DFT results

Ir3MoPt2 (#12) / DFT-PBEsol / cell volume per atom 14.5 Å3/atom
C2Ga2VZr3 (#164) / DFT-r2SCAN / cell volume per atom 15.7 Å3/atom
Sb (C2/m) / r²SCAN+rVV10 / cell volume per atom 31.0 Å3/atom; vs expt.: Sb (R-3m): volume 30.21 Å³/atom (299 K, diffraction)
Sc4Pd3In (R-3m) / DFT-HSE06 / single-crystal elastic constant C33 170.6 GPa / single-crystal elastic constant C44 39.25 GPa / Poisson's ratio (Voigt–Reuss–Hill average) 0.331 / polycrystalline longitudinal elastic wave velocity v_l 4.859 km/s / transverse wave speed c_T in a polycrystalline solid 2.445 km/s / elastic Debye temperature θ_D 305.4 K
Cu2Se2Sr (#15) / DFT-HSE06 (remark: doubtful: it includes the strain energy of another functional's geometry) / formation enthalpy -1.00 eV atom⁻¹
Pb2Zn2SeTe3 (P-4m2), on the lattice of Cd2Zn2SeTe3 / GW (G₀W₀@HSE06) / calculated lowest direct bandgap 1.228 eV / median energy of optical excitations 4.720 eV
AgF3Li2 (#164), at 6 GPa / r²SCANh / calculated VBM–CBM gap 3.61 eV
Fe7Pt (#123) / SevenNet-0 (machine-learned potential) / cell volume per atom 12.4 Å3/atom